Simulation summary

When Y4Al2O9 (P21/c) is measured, a = 7.386, b = 10.469, c = 11.103 Å (powder X-ray diffraction, on the paper's own axes) and the density is 4.497 g/cm³ (ceramic, 99.5% dense, spark plasma sintered at 1800 C, Archimedes). We ran PBEsol on monoclinic Y₄Al₂O₉ and found that its lattice parameter along the a axis is 7.330 angstrom, its b lattice parameter is 10.43 angstrom, its lattice parameter c is 11.10 angstrom, its calculated density is 4.566 g/cm^3, its mean distance to the closest neighbouring atom is 1.944 angstrom and its interaxial angle β in the conventional cell is 108.4 deg.

When Ti₂LaBa₂O₇ (I4/mmm) is calculated with r2SCAN, the lattice parameter along the a axis is 3.978 angstrom and the lattice parameter c is 21.11 angstrom.

When Al substituting for In in Ni3In (Pm-3m) (1 in 8) is calculated with PBEsol, the lattice parameter along the a axis is 3.664 angstrom, the average distance from the dopant site to its 12 nearest neighbors is 2.524 angstrom and the change in average atomic volume is -1.518 %.

We ran r2SCAN on Li substituting for Al in wurtzite aluminum nitride (1 out of 36) and found that its lattice parameter along the a axis is 3.113 angstrom, its lattice parameter c is 4.982 angstrom, its average distance from the dopant site to its 4 nearest neighbors is 2.057 angstrom and its change in average atomic volume is 0.490 %.